Calculated properties

Task: estimate the r²SCAN result for a substitutional chlorine impurity at the sulfur site (site 1 of 2) in monoclinic CsAg<sub>3</sub>S<sub>2</sub> (space group C2/m, #12) (1-in-12 replacement).
Answer: calculated widest gap in the density of states around E<sub>F</sub> 0.412 eV and calculated HOMO-LUMO gap 0.000 eV

Q: What does HSE06+D3(BJ) give for rhombohedral ordered Cd<sub>0.5</sub>Zn<sub>0.5</sub>Te (space group R3m, #160)?
A: The calculated VBM–CBM gap is 1.5 eV.

Q: What does r²SCAN give for a substitutional carbon impurity at the nitrogen site in monoclinic B<sub>2</sub>NAs (space group C2/m, #12) (doped with 25% carbon)?
A: The mean density of states in a window of roughly ±0.4 eV centred on E<sub>F</sub> is 0.149 states/eV per atom.

Q: What does PBE give for the (100) surface of MgCu2O3 (space group Pmmn) (8.1 Å film) (remark: doubtful: the gap is so narrow that the bands may be crossed or inverted)?
A: The calculated E<sub>g</sub> (direct) is 0.224 eV.
In the lab, bulk MgCu2O3 (Pmmn) shows a band gap of 1.0 eV.

Task: estimate the PBEsol result for a neutral carbon antisite on the boron site in orthorhombic BC<sub>2</sub>N (space group Pmm2, #25) (32 atoms per supercell).
Answer: average outward displacement of the defect's nearest neighbors -0.050 Å and maximum atomic displacement in the host lattice 0.059 Å

Task: estimate the WC result for a (10-10) slab of trigonal ZrTa<sub>2</sub>C<sub>3</sub> (space group P-3m1, #164) (5.5 Å thick layer) (remark: doubtful: it includes the strain energy of another functional's geometry).
Answer: surface energy σ 4.1 J m⁻²

Task: estimate the PBE result for K8Se3S (space group Pm-3m).
Answer: formation energy -1.1 eV atom⁻¹

Q: What does PBEsol give for a (001) slab of monoclinic Au<sub>3</sub>Cd<sub>2</sub> (space group C2/m, #12) (4.7 Å thick layer)?
A: The mean distance to the closest neighbouring atom is 2.738 Å, the film thickness measured between the outermost atomic centers is 2.929 Å and the separation of the closest pair of atoms is 2.726 Å.

Task: estimate the PBE result for the (110) surface of LaB5P (space group P4mm) (5.9 Å film).
Answer: mean density of states in a window of roughly ±0.2 eV centred on E<sub>F</sub> 0.351 states/eV per atom

Q: What does PBE give for the (0001) surface of D019 WCo3 (space group P63/mmc) (6.1 Å film)?
A: The electron work function is 5.1 eV.

Q: What does Stillinger-Weber (force field) give for rhombohedral ordered Cd<sub>0.4</sub>Zn<sub>0.6</sub>S<sub>0.8</sub>Se<sub>0.2</sub> (space group R3m, #160)?
A: The single-crystal elastic constant C44 is 34.83 GPa.

Task: estimate the PBE result for a (100) slab of tetragonal ZrGeO<sub>4</sub> (space group I-4m2, #119) (3.9 Å thick layer).
Answer: mean distance to the closest neighbouring atom 1.880 Å, film thickness measured between the outermost atomic centers 3.087 Å and separation of the closest pair of atoms 1.817 Å